DFT results

With DFT (PBE), we obtain for trigonal NbTaAsP(11-20) [P3m1] (slab thickness = 5.1 Å) a work function of 4.46 eV.

Calculations on an isolated sheet of epsilon-MoO<sub>3</sub> (2-layer slab) with rev-vdW-DF2 yield a conduction-band effective mass of 0.61 m₀.

Calculations on In<sub>Ti</sub> (next to 3 S and 3 Se) in trigonal SnTiS<sub>3</sub>Se [P3m1] (site fraction 1/6) with optB86b-vdW (remark: doubtful: it includes the strain energy of another functional's geometry) yield a substitutional energy of 3.00 eV.

With DFT (PBEsol), we obtain for an isolated sheet of ordered Ta<sub>0.75</sub>Nb<sub>0.25</sub>S<sub>2</sub> a mean distance to the closest neighbouring atom of 2.456 Å, a z<sub>max</sub> − z<sub>min</sub> of the atomic positions of 3.132 Å, an a-axis length of 6.600 Å, a mean separation ⟨d⟩ between tantalum and its 6 closest neighbors of 2.459 Å and a mean separation ⟨d⟩ between niobium and its 6 closest neighbors of 2.466 Å.

With mBJ, we obtain for cubic Al<sub>4</sub>Y<sub>3</sub>LaO<sub>12</sub> [Im-3m] a m<sub>h</sub>* (harmonic average over directions) of 0.890 m₀.

With DFT (PBE), we obtain for FeB-type ZrSi(010) (slab thickness = 5.7 Å) (remark: doubtful: it includes the strain energy of another functional's geometry) a surface energy of 1.81 J/m².

Calculations on Ga<sub>Cu</sub> (8-fold site) in orthorhombic ordered CuSe<sub>0.5</sub>Te<sub>0.5</sub> [Pmm2] (site fraction 1/16) with PBE+D3(BJ) yield an electronic DOS in a window of about ±0.4 eV centered on the Fermi energy of 0.383 states/eV per atom.

With DFT (PBE), we obtain for the (100) surface of Na2TeO3 [Pma2] (5.3 Å film) an electron affinity χ of 1.34 eV.

With DFT (PBE), we obtain for NaFeAs [P4/nmm] a maximum local spin moment of 1.823 μ_B. In experiments on it, the ordered moment is 0.17 μB (for Fe).

Calculations on an isolated sheet of PbSn<sub>3</sub>Se<sub>4</sub> with DFT (PBEsol) yield an E<sub>form</sub> of -0.37 eV atom⁻¹.

With DFT (PBEsol), we obtain for hexagonal MoZrN<sub>2</sub>(11-20) [P-6m2] (slab thickness = 7.5 Å) a mean distance to the closest neighbouring atom of 2.094 Å, a distance between the top and bottom atomic planes of the slab of 6.091 Å and a min. internuclear distance of 2.011 Å.

Calculations on ScGaS3 [P3m1] with PBE+D3(BJ) yield an a-axis length of 3.696 Å, a unit cell dimension c of 8.895 Å, a crystallographic density D<sub>x</sub> of 3.327 g/cm^3, a mean distance to the closest neighbouring atom of 2.361 Å and an average layer-to-layer distance of 8.895 Å.

Calculations on Sn<sub>In</sub> (next to 4 P) in rhombohedral Al<sub>3</sub>In<sub>2</sub>P<sub>4</sub>As [R3m] (site fraction 1/8) with DFT (r2SCAN) yield a substitutional energy of 1.58 eV.

With DFT (PBE), we obtain for the (001) surface of CoFe [Imma] (4.0 Å film) an electronic DOS in a window of about ±0.2 eV centered on the Fermi energy of 0.764 states/eV per atom, a spin polarization P close to the Fermi level of -63.63 % and a maximum local spin moment of 2.862 μ_B.

Calculations on rhombohedral NbLi<sub>3</sub>Te<sub>3</sub>S [R3m] with DFT (PBEsol) yield a m<sub>h</sub>* (harmonic average over directions) of 0.929 m₀, a Hill-averaged shear modulus G<sub>H</sub> of 4.46 GPa, a polycrystalline Young's modulus (Hill) of 11.57 GPa, a Γ-point frequency of the computational cell's topmost phonon branch of 455.9 cm⁻¹, an E<sub>mix</sub> (ref. Li<sub>3</sub>NbS<sub>4</sub> and Li<sub>3</sub>NbTe<sub>4</sub>, both P-43m) of -7.766 meV/atom and an isotropic Poisson ratio (VRH) of 0.296.

With DFT (PBE), we obtain for orthorhombic SnZnMgO<sub>4</sub> [Imma] a mean separation ⟨d⟩ between magnesium and its 6 closest neighbors of 2.107 Å.